DFT results

DFT (r2SCAN) predicts that tetragonal TaIr₂Al in No. 123 has a Debye temperature from elastic constants of 397.7 K. DFT (LDA) predicts that tetragonal BAlP₂ in No. 115 has a directionally averaged hole effective mass (harmonic mean) of 0.316 m_e. DFT-PBEsol predicts that cubic PdAsS in No. 198 (at the lattice parameters of NiAsS) has a DOS within ~0.4 eV of E_F of 0.417 states/eV per atom. DFT-PBEsol predicts that L12 NbIr₃ has an a of 3.881 angstrom, a ρ_calc of 19.01 g cm⁻³ and an average nearest-neighbour interatomic distance of 2.745 angstrom. In experiments on it, a = 3.893 Å (diffraction) and the density is 18.8 g/cm³ (L12).